Computed values

β1-Cu3Al (Fm-3m), at 15 GPa by GGA-PBE => calculated energy band gap 0.00 eV
fluorite-type purple plague, pressure: 5 GPa by r2SCAN meta-GGA => volume per atom 17.4 Å3/atom [experiment: AuAl2 (Fm-3m) at ambient pressure: volume 18.00 Å³/atom (diffraction)]